Compound & Space group & Case & Functional & Remark & Result & measured \\
\hline
ZrVSi2 & Pmmm & - & PET-MAD-S 1.6 (machine-learned potential) & - & lowest zone-center optical phonon frequency (negative if imaginary) -149.1 cm^-1 & - \\
hcp niobium metal & - & - & DFT-PBE & - & lowest zone-center optical phonon frequency (negative if imaginary) -72.64 cm^-1 & - \\
GaBNSb & Pmn21 & - & DFT-PBEsol & - & lowest zone-center optical phonon frequency (negative if imaginary) 86.59 cm^-1 & - \\
Sc4InAlN6 & Cm & - & PET-OMAD-S (machine-learned potential) & - & lowest zone-center optical phonon frequency (negative if imaginary) 133.7 cm^-1 & - \\
AgCu2Sb & F-43m & at 4 GPa & PET-MAD-S 1.6 (machine-learned potential) & - & lowest zone-center optical phonon frequency (negative if imaginary) 63.91 cm^-1 & - \\
ScSiGeNbO8 & I-4m2 & - & DFT (LDA) & - & lowest zone-center optical phonon frequency (negative if imaginary) 104.2 cm^-1 & - \\
InAlAsBi & P3m1 & - & DFT (LDA) & - & lowest zone-center optical phonon frequency (negative if imaginary) 28.15 cm^-1 & - \\
Cd2ZnS2Se & I-4m2 & +1% biaxial strain in the (001) plane & DFT (LDA) & - & lowest zone-center optical phonon frequency (negative if imaginary) 40.24 cm^-1 & - \\
K5LiS6 & Amm2 & - & SevenNet-0+D3(BJ) (machine-learned potential) & doubtful: it relaxed to a cell whose proportions differ from the given one's by over 8% & lowest zone-center optical phonon frequency (negative if imaginary) -27.50 cm^-1 & - \\
BaPbHf2O6 & P4/mmm & - & DFT-PBEsol & - & lowest zone-center optical phonon frequency (negative if imaginary) -75.07 cm^-1; one-third of the trace of the high-frequency dielectric tensor 5.559; isotropically averaged refractive index n(λ → ∞) 2.358; double refraction (n_e − n_o) -0.025 & - \\
Zn6SSe5 & P3m1 & - & PET-OMat-S (machine-learned potential) & - & lowest zone-center optical phonon frequency (negative if imaginary) 32.77 cm^-1 & - \\
HfVO4 & R-3m & - & MACE-MPA-0 (machine-learned potential) & - & lowest zone-center optical phonon frequency (negative if imaginary) 94.81 cm^-1 & - \\
In2Ga2SSe3 & P3m1 & -1% biaxial strain in the (0001) plane & PBE+D3(BJ) & - & lowest zone-center optical phonon frequency (negative if imaginary) 19.49 cm^-1 & - \\
ordered W0.5Mo0.5S2 & - & freestanding sheet, +0.8% uniaxial strain along a shortest lattice vector & Stillinger-Weber (force field) & - & lowest zone-center optical phonon frequency (negative if imaginary) 141.8 cm^-1 & - \\
GaAl2N3 & Immm & +1.6% uniaxial strain along [100], other dimensions held & DFT-PBEsol & - & lowest zone-center optical phonon frequency (negative if imaginary) 181.0 cm^-1; one-third of the trace of the high-frequency dielectric tensor 6.028; isotropically averaged refractive index n(λ → ∞) 2.455 & GaAl2N3 (alloy, P63mc): refractive index = 2.174 (film, in the basal plane, prism coupling at 632.8 nm) \\
sodium hydrogen fluoride & R-3m & -1.2% uniaxial strain along [0001] & MACE-MPA-0 (machine-learned potential) & - & lowest zone-center optical phonon frequency (negative if imaginary) 149.6 cm^-1 & - \\